La2AuZn3Ge4 [P-4m2] by r2SCAN => average volume of lanthanum atoms by Bader partitioning 22.6 Å3, average volume of gold atoms by Bader partitioning 23.5 Å3, average volume of zinc atoms by Bader partitioning 15.3 Å3, average volume of germanium atoms by Bader partitioning 21.5 Å3
orthorhombic CsTb2Ag3Se5 [Cmcm] by r2SCAN+rVV10 => average volume per atom 26.0 Å3/atom [experiment: volume = 26.14 Å³/atom (diffraction)]
orthorhombic K(H2)(SH) [Pmc21] by r2SCAN+rVV10 => convex hull distance ΔE_hull 43 meV per atom, cohesive energy (E_coh) 2.71 eV atom⁻¹, crystallographic density D_x 1.27 g/cm^3
rhombohedral CdMnBr4 [R-3m] by r2SCAN+U+rVV10 => average volume of cadmium atoms by Bader partitioning 16.6 Å3, average volume of manganese atoms by Bader partitioning 12.4 Å3, average volume of bromine atoms by Bader partitioning 34.4 Å3
triclinic Cu3Co3Te2O16 [P1] by r2SCAN+U => B_0 128 GPa
orthorhombic CsK2GaSb2 [Ibam] by r2SCAN+rVV10 => heat of formation -0.52 eV atom⁻¹
orthorhombic Cu5AuZn7 [Imm2] by r2SCAN => Cu 3d electron count per atom (filled states) 9.8, copper 3d band centre (filled states only, Fermi level at zero) -3.36 eV, Au 5d electron count per atom (filled states) 9.8, gold 5d band centre (filled states only, Fermi level at zero) -4.61 eV, Zn 3d electron count per atom (filled states) 10, zinc 3d band centre (filled states only, Fermi level at zero) -7.63 eV
tetragonal Y2ScPt3Si4 [P-4m2] by r2SCAN => interband ε_2 at 3 eV 13, interband ε_2 at 5 eV 8.5
tetragonal ScMg3Cu4 [P4/mmm] by r2SCAN => unscreened intraband plasma energy 6.13 eV, minimum unscreened plasma energy over polarizations 5.99 eV, lowest plasmon energy ħω_pl 12.62 eV, −ε_1/ε_2 at 633 nm 0.89, opaque-surface solar absorptance α_sol 27 %, luminous transmittance of a 10 nm thick film 33 %
monoclinic LiAg(NO3)2 [C2/c] by r2SCAN => shortest N–O bond length 1.24 Å, shortest Li–O bond length 2.17 Å, shortest Ag–O bond length 2.41 Å
tetragonal ordered Ba0.2Sr0.8Mg [P4/mmm] by r2SCAN => calculated band gap E_g 0.00 eV
rhombohedral K4BaF6 [R-3c] by r2SCAN => average volume per atom 20.8 Å3/atom
La3Ir3Sb4 [I-43d] by r2SCAN => La 5d electron count per atom (filled states) 2.2, lanthanum 5d band centre (filled states only, Fermi level at zero) -2.70 eV, La 4f electron count per atom (filled states) 0.2, lanthanum 4f band centre (filled states only, Fermi level at zero) -1.91 eV, Ir 5d electron count per atom (filled states) 8.1, iridium 5d band centre (filled states only, Fermi level at zero) -2.54 eV
tetragonal W2Si [I4/mcm] by r2SCAN => average volume per atom 14.4 Å3/atom
Co2Ni3 [Fdd2] by r2SCAN => Drude plasma energy ħΩ_p 5.48 eV, root-mean-square Fermi velocity 3.45 ×10⁵ m/s, product of electrical resistivity ρ and carrier mean free path λ 9.32 ×10⁻¹⁶ Ω m², smallest intraband plasma frequency 5.25 eV, max. plasma freq. 5.75 eV, ρλ product along the best axis 8.00 ×10⁻¹⁶ Ω m²
monoclinic ScHfZr2P4 [P2/m] by r2SCAN => Sc-3d N(E_F) per eV per Sc atom 0.37, Hf-5d N(E_F) per eV per Hf atom 0.52, Zr-4d N(E_F) per eV per Zr atom 0.79, P-3p N(E_F) per eV per P atom 0.11